DFT results

Mn23B2C4 in Imm2; r2SCAN meta-GGA; K0: 111 GPa
Zn5In4Ga4S17 in I-4, antimony substituting for sulfur; the study of a defect (r²SCAN+rVV10, against HSE06's band edges); defect formation energy (DFE) with EF at the center of the band gap, under defect-favoring growth conditions: 1.30 eV
BaMg2Bi2 in I4/mmm, elements: metals; r²SCAN+rVV10 (remark: another defect is cheaper); formation energy of the most stable exchange antisite pair: 3.76 eV
InSe2 in C2/m; r²SCAN+rVV10; donor level depth EC − ED (hydrogenic model): 14.2 meV; aB* of a hydrogen-like donor: 35.4 Å; total (electronic + ionic) dielectric constant ε0 for screening of a point charge: 14.1
ordered Ga0.5Al0.5IrTe4 in P2/m; r²SCAN+D4; magnetic moment: 0.00 μ_B/atom
NiV2MoO9 in C2/m; r²SCAN+U+rVV10; ρ_calc: 4.46 g/cm³; energy relative to the most stable decomposition products: 40 meV/atom
MnP-type IrSi in Pnma; r2SCAN meta-GGA; formation enthalpy: -0.73 eV atom⁻¹ [experiment: formation enthalpy = -134 kJ/mol (298 K)]
Sc2O3(11-20) surface in R-3c; r2SCAN meta-GGA; surface energy σ: 1.67 J/m2
ordered Hf0.5Zr0.5C in P4/mmm; r2SCAN meta-GGA; magnetic moment: 0.00 μ_B/atom
ZrNbMn2FeSi in Cmc2_1; r2SCAN meta-GGA; elastic shear modulus: 99 GPa; modulus of elasticity: 244 GPa
Mn3CuAl3Si in Amm2; r2SCAN meta-GGA; formation enthalpy: -0.26 eV atom⁻¹
BaSrNF in R3m; r²SCAN+rVV10; K0: 58 GPa
Li4Pb12SiO16 in I-43m; r2SCAN meta-GGA; calculated lowest direct bandgap: 1.81 eV
TiGeTe4 in Cmc2_1; r²SCAN+D4; K0: 27 GPa
TlYO3 in Ibca, neutral oxygen-site vacancy; HSE06 hybrid DFT; change in total cell magnetization due to one vacancy: 0.00 μ_B
Lu2NiSi6(44-1) surface in C2/m, no spin; r2SCAN meta-GGA; surface energy σ: 1.60 J/m2
WMoO6 in P3; r2SCAN meta-GGA; elastic shear modulus: 43 GPa; modulus of elasticity: 100 GPa
Mo3Ge in P4/nmm; r2SCAN meta-GGA; calculated VBM–CBM gap: 0.00 eV [experiment: Mo3Ge (Pm-3n): band gap = 0 eV (a metal, no gap)]
FeNi3 in P4/mmm; r2SCAN meta-GGA; mean specific surface energy of the Wulff polyhedron: 2.33 J/m2; degree of flatness of the equilibrium particle shape: 1; elongation of the equilibrium crystal habit: 1.01; equilibrium crystal shape (ECS) sphericity Ψ: 0.95; nanoparticle formation energy (size 5 nm): 0.156 eV atom⁻¹
antifluorite Be2Si; r2SCAN meta-GGA; magnetic moment: 0.00 μ_B/atom
Ca3Mg8RuRh3 in I4/mmm; r2SCAN meta-GGA; formation enthalpy: -0.28 eV atom⁻¹
Cs2WO(O2)F4 in Cc; r²SCAN+rVV10; self-trapped hole level depth: 2.78 eV; EST (hole): 1.28 eV
MgZnTe2 in R3m; HSE06 hybrid DFT; calculated lowest direct bandgap: 2.34 eV; calculated fundamental gap including spin–orbit effects: 2.04 eV
LiV4O10 in C2/m; r2SCAN meta-GGA (remark: the magnetic order is undecided); magnetic moment: 0.00 μ_B/atom